Co2Cu3 in R-3m
functional: EAM (force field)
average volume per atom: 11.5 Å³ per atom

chromium phosphorus tetrasulfide in C2/m, (001) biaxial strain, ε = -2.25%
functional: DFT-LDA
average volume per atom: 18.3 Å³ per atom
observed: unstrained CrPS4 (C2): volume = 20.16 Å³/atom (diffraction)

HfMnPb in P-62c
functional: GGA-PBE
unit cell dimension a: 7.585 Å
c-axis lattice parameter: 7.075 Å

Mn2IrCo in C2/m, under 7.5 GPa pressure
functional: GGA-PBEsol
remark: not the ground state
unit cell dimension a: 8.239 Å
b-axis length: 2.543 Å
c-axis lattice parameter: 4.274 Å
volumetric mass density: 13.62 g/cm³
average nearest-neighbor distance: 2.406 Å

diarsenic tritelluride, freestanding sheet, +1.2% in-plane biaxial strain
functional: GGA-PBE
electron affinity (EA): 4.36 eV

HfPdSe4 in P2/m, +1% biaxial strain in the (100) plane
functional: GGA-PBE
calculated energy gap: 0.00 eV

moly disulfide, freestanding sheet, +2.4% in-plane biaxial strain
functional: GGA-PBE
remark: without LO-TO splitting
highest optical phonon frequency at Γ: 446 1/cm

Mg3Sb2 in P-3m1
functional: GGA-PBEsol
remark: doubtful: the gap is so narrow that the bands may be crossed or inverted
calculated energy gap: 0.08 eV
observed: band gap = 0.82 eV (hexagonal)

TiMoS2Se2 in P3m1, (0001) biaxial strain, ε = +4.5%
functional: GFN1-xTB (tight binding)
remark: doubtful: it relaxed to a cell whose proportions differ from the given one's by over 8%
density of states N(E) averaged over approximately EF ± 0.2 eV: 0.291 states/eV per atom
E(ε) − E(0): 33.98 meV per atom
mean biaxial stress (tension positive): 5.894 GPa

Hf2TiC3 in I4/mmm
functional: PET-OMat-S (machine-learned potential)
minimum optical phonon frequency ω_min at the Γ point (imaginary modes negative): 128.8 1/cm

YGa2AlO6 in Cm
functional: GGA-PBEsol
heat of formation: -2.56 eV atom⁻¹

Cs4Co3NiF12 in I4/mmm
functional: PBE+U
largest local spin magnetic moment μ_spin: 2.790 μ_B